Calculated properties

LaPdSn [Pnma], Ba incorporated on the La sublattice, 1 in every 8 substituted / HISS / electronic density of states near the Fermi level (within about 0.4 eV) 0.543 states/eV per atom
Heusler MnCo2Si [Fm-3m], In substituting for Co, 12.5% In / DFT (LDA) / electronic density of states near the Fermi level (within about 0.4 eV) 0.674 states/eV per atom / spin polarization near the Fermi level -22.27 % / cell spin magnetic moment 19.47 μ_B / maximum atom-resolved spin moment 2.931 μ_B
Heusler TiCo$_2$Al [Fm$\bar{3}$m] / DFT-r2SCAN / electronic density of states near the Fermi level (within about 0.4 eV) 0.351 states/eV per atom / spin polarization near the Fermi level 83.88 % / maximum atom-resolved spin moment 0.817 μ_B; vs measured: ordered moment = 0.35 μB (for Co)
hcp Co [P63/mmc], Zr substituting for Co, 1 in 36 / DFT-PBEsol / electronic density of states near the Fermi level (within about 0.4 eV) 1.000 states/eV per atom / spin polarization near the Fermi level -48.27 % / maximum atom-resolved spin moment 1.684 μ_B
ScZn2Ga [P4/mmm] / DFT-HSE06 / electronic density of states near the Fermi level (within about 0.4 eV) 0.440 states/eV per atom / polycrystalline shear modulus in the Voigt-Reuss-Hill approximation 46.90 GPa / Young's modulus E in the Hill approximation 117.8 GPa / single-crystal elastic constant C11 119.2 GPa / single-crystal elastic constant C12 77.73 GPa / single-crystal elastic constant C13 51.20 GPa
Pt$_2$CuAl [P4/mmm], Ca incorporated on the Pt sublattice, 1 in every 16 substituted / DFT-r2SCAN / electronic density of states near the Fermi level (within about 0.4 eV) 0.242 states/eV per atom
A15 V$_3$Pd, Au incorporated on the Pd sublattice, 1 in every 8 substituted / DFT-r2SCAN / electronic density of states near the Fermi level (within about 0.4 eV) 1.276 states/eV per atom
Ba$_2$CuGa$_7$ [P4mm], neutral Ba-site vacancy (next to 4 Cu and 12 Ga), 30 atoms/cell / EV93 / electronic density of states near the Fermi level (within about 0.4 eV) 0.395 states/eV per atom
Y$_3$Pd$_2$ [R$\bar{3}$] / DFT-r2SCAN / electronic density of states near the Fermi level (within about 0.4 eV) 0.951 states/eV per atom
RhPdZnGa [P4mm] / r²SCAN+D3(BJ)-ATM / electronic density of states near the Fermi level (within about 0.4 eV) 0.318 states/eV per atom
PtTe2 [P-3m1], Ge substituting for Pt, 1 in 9 / DFT-r2SCAN / electronic density of states near the Fermi level (within about 0.4 eV) 0.327 states/eV per atom
Sr$_2$AgGa$_4$Ge$_3$ [C222], Si incorporated on the Ge sublattice (4-fold site), 1 in every 9 substituted / DFT-r2SCAN / electronic density of states near the Fermi level (within about 0.4 eV) 0.279 states/eV per atom
Nb4MoCN4 [P3m1], vanadium incorporated on the niobium sublattice (site 2 of 4), 1/16 substitution / DFT-PBEsol / electronic density of states near the Fermi level (within about 0.4 eV) 0.196 states/eV per atom
CaZnIn [P31m], neutral In vacancy (next to 6 Ca and 3 Zn), 27-atom cell / OFR2 / electronic density of states near the Fermi level (within about 0.4 eV) 0.538 states/eV per atom
L12 TiPt3 [Pm-3m], In substituting for Pt, 8.33% In / DFT-r2SCAN / electronic density of states near the Fermi level (within about 0.4 eV) 0.987 states/eV per atom
CrMn$_5$Fe$_2$ [I4/mmm] / DFT-PBEsol (remark: doubtful) / electronic density of states near the Fermi level (within about 0.4 eV) 1.163 states/eV per atom / spin polarization near the Fermi level -12.58 % / maximum atom-resolved spin moment 1.826 μ_B